DFT results

With SG4, we obtain for SnTa$_{3}$ (Pm-3n) a volume of 18.3 Å³/atom. As measured, it has a volume of 18.36 Å³/atom (diffraction).
Calculations on AlLi$_{2}$Se$_{4}$Tl (C2) with DFT (PBEsol) yield a volume of 24.9 Å³/atom.
Calculations on GeC (germanium carbide) (P4$_{2}$/mnm) with r²SCAN+D3(BJ) yield a volume of 12.5 Å³/atom.
With MACE-MPA-0 (machine-learned potential), we obtain for HgZn2STeSe (Cm) a volume of 26.6 Å³/atom.
With PET-OMat-S (machine-learned potential), we obtain for Pd$_{3}$Se$_{4}$Tl$_{2}$ (Fmmm) a volume of 26.1 Å³/atom.
With SevenNet-l3i5 (machine-learned potential), we obtain for Au$_{2}$Bi$_{2}$Sn (P2$_{1}$/m) a volume of 27.1 Å³/atom.
With DFT (PBEsol), we obtain for AlIr$_{2}$Mg$_{2}$ (Immm) a volume of 16.7 Å³/atom.
Calculations on Mg$_{6}$SSe$_{5}$ (C2/m) with MACE-MPA-0 (machine-learned potential) yield a volume of 20.3 Å³/atom.
Calculations on ordered Al$_{0.25}$In$_{0.5}$Ga$_{0.25}$N (I-4) with r2SCAN meta-GGA yield a volume of 13.0 Å³/atom.
Calculations on AuHfN (I4/mmm) with DFT (PBEsol) yield a volume of 15.9 Å³/atom.
With DFT (PBEsol), we obtain for NaRhF6 (Fm-3m) a volume of 18.0 Å³/atom.
Calculations on Y3RuIn3Ge2 (P-62m) with r2SCAN meta-GGA yield a volume of 22.1 Å³/atom.
With bond-order (force field), we obtain for ordered CdTe$_{0.75}$Se$_{0.25}$ (P-43m) a volume of 32.3 Å³/atom.
With DFT (PBEsol), we obtain for ordered Sr$_{2}$Si$_{0.5}$Ge$_{0.5}$O$_{4}$ (F222) a volume of 15.4 Å³/atom.
With MS-B86bl, we obtain for LiSbSe2 (I41/amd) a volume of 23.3 Å³/atom.
With r2SCAN meta-GGA, we obtain for Sr2Pd2Si3Ge3 (C2) a volume of 19.6 Å³/atom.
Calculations on AgMoRu$_{5}$W (Amm2) with HSE06 hybrid DFT yield a volume of 14.1 Å³/atom.
Calculations on ordered Cd$_{0.5}$Zn$_{0.5}$S (Cm) with r2SCAN meta-GGA yield a volume of 22.3 Å³/atom.
Calculations on As$_{3}$Se$_{4}$ (C2/m) with r²SCAN+D3(BJ) yield a volume of 23.5 Å³/atom.
Calculations on GaNiV$_{4}$ (Cmmm) with PET-OMAD-S (machine-learned potential) yield a volume of 12.5 Å³/atom.
With r2SCAN meta-GGA, we obtain for Ni6SnTe2 (I4mm) a volume of 15.1 Å³/atom.
With DFT (PBEsol), we obtain for ordered Ag$_{2}$Si$_{0.25}$Ge$_{0.75}$S$_{3}$ (P1) a volume of 21.0 Å³/atom.
With BEEF-vdW, we obtain for In$_{8}$Mg (I4/mmm) a volume of 27.8 Å³/atom.
Calculations on NaSi$_{6}$ (Cmcm) with MACE-MPA-0 (machine-learned potential) (remark: doubtful: it relaxed to a cell whose proportions differ from the given one's by over 8%) yield a volume of 19.4 Å³/atom.
Calculations on Ag$_{3}$Cd$_{2}$Mg$_{4}$Y$_{3}$ (Imm2) with SevenNet-0 (machine-learned potential) yield a volume of 22.4 Å³/atom.
Calculations on Ta4VPd (Amm2) with r2SCAN meta-GGA yield a volume of 16.7 Å³/atom.
With r²SCAN+rVV10, we obtain for ZnTa2O6 (Imm2) a volume of 12.0 Å³/atom. In the lab, ZnTa2O6 (Pbcn) shows a volume of 11.32 Å³/atom (diffraction).
With r2SCAN meta-GGA, we obtain for CoRhNi2Cu3 (P21/m) a volume of 11.6 Å³/atom.
With r²SCAN+rVV10, we obtain for BiFe$_{2}$O$_{8}$Sb (Immm) (remark: not the ground state) a volume of 11.5 Å³/atom.
With HSE06 hybrid DFT, we obtain for CuH$_{2}$Rb (Fd-3m) a volume of 15.1 Å³/atom.
With r²SCAN+D3(BJ), we obtain for ordered WS$_{1.5}$Se$_{0.5}$ (Pc) a volume of 18.6 Å³/atom.
With HSE06 hybrid DFT, we obtain for Ca4Zn3Cu3Al2 (Pm) a volume of 19.8 Å³/atom.